Calculated properties

SmSc2O4Cl [P4/mmm] by DFT-r2SCAN → E<sub>f</sub> -3.32 eV atom⁻¹
AlPdMg<sub>2</sub> [No. 194] by DFT-HSE06 → C33 114.4 GPa, C44 51.75 GPa, Poisson's ratio from the Hill-averaged bulk and shear moduli 0.268, polycrystalline longitudinal sound velocity 5.726 km s⁻¹, aggregate shear-wave velocity V<sub>S</sub> 3.223 km s⁻¹, Debye temperature from elastic constants 407.2 K
In<sub>2</sub>AgNi<sub>2</sub>Co<sub>3</sub> [No. 160] by BEEF-vdW → electronic DOS in a window of about ±0.2 eV centered on the Fermi energy 1.427 states/eV per atom, spin polarization around the Fermi energy -70.92 %, maximum atom-resolved spin moment 1.488 Bohr magnetons
Ti<sub>2</sub>WS<sub>2</sub>Se<sub>4</sub> [No. 156], -3% biaxial strain in the (0001) plane by r2SCAN+D3(BJ) → average volume per atom 20.1 A^3/atom
FeSi [P63/mmc], started as wurtzite by WC (remark: doubtful: it includes the strain energy of another functional's geometry) → relative energy E<sub>rel</sub> (reference: P213 structure) 829.5 meV/atom
AuAgO<sub>2</sub> [No. 63] by DFT-PBEsol → average volume per atom 14.6 A^3/atom
Ni<sub>12</sub>CoMn<sub>3</sub> [No. 123] by SevenNet-0 (machine-learned potential) → C44 77.67 GPa, Poisson's ratio from the Hill-averaged bulk and shear moduli 0.347, polycrystalline longitudinal sound velocity 5.486 km s⁻¹, aggregate shear-wave velocity V<sub>S</sub> 2.654 km s⁻¹, Debye temperature from elastic constants 397.3 K
GaIn<sub>5</sub>As<sub>4</sub>Sb<sub>2</sub> [No. 156] by HISS → average volume per atom 29.1 A^3/atom
In<sub>8</sub>Au [No. 139] by MS-B86bl → electronic DOS in a window of about ±0.2 eV centered on the Fermi energy 0.416 states/eV per atom
Cu<sub>4</sub>Co<sub>3</sub>Hf<sub>3</sub> [No. 156] by PET-OMat-S (machine-learned potential) → softest optical mode frequency at q = 0 (negative if unstable) 20.06 cm⁻¹
MnTe [No. 194], -1% biaxial strain in the (0001) plane by DFT-PBEsol (remark: doubtful) → c-axis length 6.292 Å; vs experiment: unstrained MnTe (NiAs type, P63/mmc): a = 4.132, c = 6.712 Å
Mo<sub>3</sub>W<sub>2</sub>V<sub>2</sub> [No. 12] by DFT-r2SCAN → E<sub>f</sub> -0.10 eV atom⁻¹
In<sub>5</sub>IrHf [No. 123] by PET-MAD-S 1.6 (machine-learned potential) → softest optical mode frequency at q = 0 (negative if unstable) 70.11 cm⁻¹
InGaAlSb3 [P1], Cm order by DFT-r2SCAN (remark: doubtful: it includes the strain energy of another functional's geometry) → E − E(I4mm ordering) -0.888 meV/atom
Rb3NbSeTe3 [R3m] by DFT-PBEsol → electron effective mass 0.96 m₀
Sn<sub>3</sub>U [No. 123] by DFT-PBEsol → average volume per atom 23.6 A^3/atom; vs experiment: Sn3U (Pm-3m): volume 24.38 Å³/atom (diffraction)